Computed values

DFT-PBE run on VW3Se6Te2 (Pm) (remark: doubtful: it includes the strain energy of another functional's geometry) finished: formation energy = -0.41 eV/atom
DFT-PBEsol run on CoSe (P63/mmc), at 8 GPa finished: change in volume = -4.474 %
DFT-PBE run on ZrN (P63/mmc) finished: volume = 12.0 Å³/atom; vs lab value: ZrN (Fm-3m): volume 11.99 Å³/atom (diffraction)
DFT-PBE run on InAlO3 (R-3c), fixed YAlO3 cell (remark: without LO-TO splitting) finished: highest zone-center phonon frequency = 667 cm-1
DFT-PBEsol run on CsPt2S3 (R-3m) finished: hole mass (harmonic mean over directions) = 1.297 m_e
DFT-PBE run on Ba2ZrSnO6 (P4/mmm) (remark: doubtful) finished: hole mass (harmonic mean over directions) = 1.398 m_e
PBE0 run on TiSiC2 (P3m1), under biaxial strain of -1% in the (0001) plane finished: computed smallest direct gap = 2.327 eV
DFT (LDA) run on La2AgPbSb4 (P-4m2) finished: density of states within about 0.2 eV of the Fermi level = 0.354 states/eV per atom
DFT-PBEsol run on rhombohedral BaTiO3 (R3m) finished: volume = 12.8 Å³/atom; vs lab value: volume 12.84 Å³/atom (diffraction)
GLLB-SC run on SnSSe (Cm), under biaxial strain of +1.6% in the (001) plane finished: computed smallest direct gap = 1.548 eV
SevenNet-l3i5 (machine-learned potential) run on AlCu (P-6m2), +2.4% biaxial strain parallel to (0001), zero out-of-plane strain finished: lowest optical phonon at the zone centre (negative if imaginary) = 158.7 cm⁻¹
DFT-r2SCAN run on ordered Al0.75In0.25N (Cm), uniaxial strain ∥ [010]: +0.75% finished: computed smallest direct gap = 2.804 eV
PET-MAD-S 1.6 (machine-learned potential) run on cubic Pb2Sb2O7 finished: volume = 14.0 Å³/atom; vs lab value: volume 12.78 Å³/atom (diffraction)
Stillinger-Weber (force field) run on Hg7SeSTe5 (Cm), +1.5% biaxial strain parallel to (001), zero out-of-plane strain finished: energy relative to the unstrained cell = 4.529 meV/atom, mean in-plane stress, positive in tension = 1.503 GPa
MACE-MPA-0 (machine-learned potential) run on Mg6SeTe5 (Cmmm), under biaxial strain of +0.8% in the (001) plane finished: lowest optical phonon at the zone centre (negative if imaginary) = -96.28 cm⁻¹
DFT-r2SCAN run on Ge2O3 (P21/c) finished: formation energy = -1.48 eV/atom
DFT-r2SCAN run on GaBAsBi (R3m) finished: density of states within about 0.2 eV of the Fermi level = 0.350 states/eV per atom
DFT-r2SCAN run on ordered W0.375Mo0.625N (Pm) finished: lattice constant a = 4.930 Å, lattice constant b = 2.839 Å, lattice constant c = 11.46 Å, density = 11.83 g/cm³, mean distance to the nearest neighbour = 2.153 Å, β of the conventional cell = 90.00 °
DFT-PBEsol run on TaW (Cmmm) finished: density of states within about 0.2 eV of the Fermi level = 0.710 states/eV per atom, mean Fermi velocity = 6.705 10⁵ m/s
DFT-PBEsol run on CuIn2 (P-3m1) finished: volume = 20.1 Å³/atom
DFT-PBE run on RbInTi2O6 (I-42m), 4 GPa finished: lattice constant a = 5.457 Å, lattice constant c = 7.827 Å, density = 5.586 g/cm³, mean distance to the nearest neighbour = 2.075 Å, mean distance from the Ti site to its 6 nearest neighbours = 1.992 Å
DFT-PBEsol run on CaAgScN2 (R3m) finished: volume = 14.6 Å³/atom
WC run on MnCoS2 (R-3m) finished: net magnetic moment = 1.11 μB/atom
DFT-r2SCAN run on chalcopyrite CdSiP2, fixed CdSiAs2 cell finished: lowest optical phonon at the zone centre (negative if imaginary) = 71.02 cm⁻¹
DFT-r2SCAN run on ordered MgI0.5Br1.5, sheet finished: hole mass (harmonic mean over directions) = 0.592 m_e, mean in-plane Young's modulus of the sheet = 23.53 N/m
PBE+D3(BJ) run on HfZrSnS6 (P3m1), under biaxial strain of +1% in the (0001) plane finished: lattice constant a = 3.668 Å, lattice constant c = 17.19 Å, density = 4.815 g/cm³, mean distance to the nearest neighbour = 2.565 Å, shortest distance from Zr to its first shell of neighbours = 2.564 Å, longest distance from Zr to its first shell of neighbours = 2.565 Å
DFT-r2SCAN run on AgCu4Al5 (C2/m), uniaxial strain ∥ [010]: +3.6%, transverse dimensions constant finished: mean distance to the nearest neighbour = 2.494 Å, shortest distance from Ag to its first shell of neighbours = 2.651 Å, longest distance from Ag to its first shell of neighbours = 2.756 Å
DFT-PBEsol run on YNbO4 (P-4m2), 4 GPa (remark: doubtful) finished: mean electron effective mass = 0.59 m_e
MACE-MPA-0 (machine-learned potential) run on Al2NP (P3m1) finished: shear modulus (Hill average) = 54.37 GPa, Young's modulus (Hill average) = 141.4 GPa, elastic constant C11 = 175.1 GPa, elastic constant C12 = 84.07 GPa, elastic constant C13 = 74.48 GPa, elastic constant C33 = 255.9 GPa
SevenNet-0 (machine-learned potential) run on AlSb, uniaxial strain ∥ [001]: -3% finished: volume = 30.0 Å³/atom; vs lab value: unstrained AlSb (F-43m): volume 28.86 Å³/atom (diffraction)
DFT-PBE run on GaVC2 (P3m1), +2% biaxial strain parallel to (0001), zero out-of-plane strain (remark: doubtful: the average over energy may be far from the value at the Fermi level itself, and can even change the other way) finished: density of states within about 0.4 eV of the Fermi level = 0.362 states/eV per atom
DFT-PBEsol run on WMoO6 (Fm-3m), +2% biaxial strain in the (001) plane finished: volume = 14.2 Å³/atom